{"formula": "CaCu2O2", "sg": "I41/amd", "xc": "GGA-PBEsol", "atomic volume [Å^3/atom]": 13}
{"formula": "YPdAl5", "sg": "P4/mmm", "case": "-0.5% uniaxial strain along [100]", "xc": "rVV10", "atomic volume [Å^3/atom]": 19}
{"formula": "LaAgSbF", "sg": "P4/nmm, tetragonal", "case": "constrained to the LaAgAsF lattice", "xc": "HSE", "N(E) within ~0.2 eV of EF [states/eV per atom]": 0.020}
{"formula": "Bi3SbS2Te4", "sg": "R3m, rhombohedral", "case": "(0001) biaxial strain, ε = -1.2%", "xc": "HSE06+D3", "lattice parameter along the a axis [angstrom]": 4.157, "lattice parameter c [angstrom]": 61.31, "ρ [g/cc]": 7.183, "mean NN distance [angstrom]": 2.944, "shortest Te nearest-neighbour distance [angstrom]": 2.992, "largest Te–ligand distance in the first coordination shell [angstrom]": 3.231}
{"formula": "WCo4Al5", "sg": "P4/mmm, tetragonal", "xc": "AM05", "N(E) within ~0.2 eV of EF [states/eV per atom]": 0.583, "largest local magnetic moment (spin contribution) [Bohr magnetons]": 0.000}
{"formula": "Mg3HgZn2S6", "sg": "P1, triclinic", "case": "P1 configuration, 50% heteroatomic pairs", "xc": "WC", "calculated bandgap [eV]": 2.2}
{"formula": "ZrTiVSe6", "sg": "Cm", "xc": "rVV10", "N(E) within ~0.2 eV of EF [states/eV per atom]": 0.525, "spin polarization around the Fermi energy [%]": 71.44, "largest local magnetic moment (spin contribution) [Bohr magnetons]": 1.177}
{"formula": "Zr2GaSe4", "sg": "P2/m, monoclinic", "xc": "r²SCAN", "atomic volume [Å^3/atom]": 27}
{"formula": "LaHfSbO6", "sg": "P312", "xc": "HSE", "ΔHf [eV atom⁻¹]": -2.9}
{"formula": "CsLaS2", "sg": "R-3m, rhombohedral", "xc": "LDA (VWN)", "electron effective mass [m_0]": 0.58}
{"formula": "MnIrO4", "sg": "P2/m, monoclinic", "xc": "LDA", "remark": "doubtful: it includes the strain energy of another functional's geometry", "structural energy difference relative to the P21 form [meV atom⁻¹]": 0.90}
{"formula": "Li3PdGa2Al3", "sg": "P-62m", "xc": "HSE", "polycrystalline shear modulus in the Voigt-Reuss-Hill approximation [GPa]": 36.05, "E_Hill [GPa]": 92.32, "stiffness matrix element C11 [GPa]": 146.2, "stiffness matrix element C12 [GPa]": 41.87, "stiffness matrix element C13 [GPa]": 34.88, "stiffness matrix element C33 [GPa]": 119.3}
{"formula": "Hf2Pt2GaBi", "sg": "Pmn21, orthorhombic", "xc": "GGA-PBEsol", "total energy with respect to the I-42d-ordered phase [meV atom⁻¹]": 3.931}
{"formula": "NiPdAuZn3", "sg": "I4/mmm, tetragonal", "case": "(110) biaxial strain, ε = -1.5%", "xc": "HSE", "N(E) within ~0.4 eV of EF [states/eV per atom]": 0.238, "E_strain [meV atom⁻¹]": 3.104, "mean in-plane stress σ∥ (positive = tensile) [GPa]": -2.375}
{"formula": "CoIrHf3Si4", "sg": "Cm", "xc": "r²SCAN", "ρ [g/cc]": 10.65, "mean NN distance [angstrom]": 2.425, "lattice parameter along the a axis [angstrom]": 9.558, "cell length b [angstrom]": 4.002, "lattice parameter c [angstrom]": 7.806, "β (conventional cell) [°]": 110.2}
{"formula": "Hf2Co6B", "sg": "Fm-3m, cubic", "case": "(001) biaxial strain, ε = +1.5%", "xc": "WC", "N(E) within ~0.2 eV of EF [states/eV per atom]": 0.725, "spin polarization around the Fermi energy [%]": -13.80, "largest local magnetic moment (spin contribution) [Bohr magnetons]": 0.501, "MAE (positive for easy axis) [meV atom⁻¹]": 0.008, "Ku [MJ/m³]": 0.108, "atomic orbital magnetic moment (most magnetic element) [Bohr magnetons]": 0.024}
{"formula": "Fe6GaGe", "sg": "P4/mmm, tetragonal", "case": "+3% biaxial strain in (001), no Poisson relaxation", "xc": "GGA-PBEsol", "mean NN distance [angstrom]": 2.578, "shortest Fe nearest-neighbour distance [angstrom]": 2.576, "largest Fe–ligand distance in the first coordination shell [angstrom]": 2.617}
{"formula": "K2CeAg2S4", "sg": "C2/m", "case": "-4.5% uniaxial strain along [001]", "xc": "r²SCAN", "E_strain [meV atom⁻¹]": 8.248, "uniaxial stress (tension positive) [GPa]": -2.324}
{"formula": "GaAlPAs", "sg": "Pmm2, orthorhombic", "case": "(001) biaxial strain, ε = -3%", "xc": "GGA-PBEsol", "total (electronic + ionic) dielectric constant": 12}
{"formula": "CoMn", "sg": "P3m1, trigonal", "case": "(10-10) biaxial strain, ε = +2.4%", "xc": "r2SCAN-L", "net spin moment [μB/atom]": 0.9}
{"formula": "Ag4TeO4S", "sg": "P213, cubic", "case": "pressure: 5 GPa", "xc": "r²SCAN", "mh* (harmonic average over directions) [m_0]": 4.534}
{"formula": "p-chloranil (C6Cl4O2)", "case": "(001) biaxial strain, ε = +0.75%", "xc": "HSE06+D3", "atomic volume [Å^3/atom]": 18, "experimental value": "unstrained C6Cl4O2 (P21/c): volume 16.71 Å³/atom (123 K, diffraction)"}
{"formula": "TaW2S6", "sg": "Cm, monoclinic", "case": "-0.8% axial strain in the [010] direction", "xc": "rev-vdW-DF2", "N(E) within ~0.2 eV of EF [states/eV per atom]": 0.330, "E_strain [meV atom⁻¹]": 0.849, "uniaxial stress (tension positive) [GPa]": -1.729}
{"formula": "Ni7Ge", "sg": "P-6m2", "case": "+3.6% biaxial strain in the (0001) plane", "xc": "PBEsol+SOC", "net spin moment [μB/atom]": 0.3}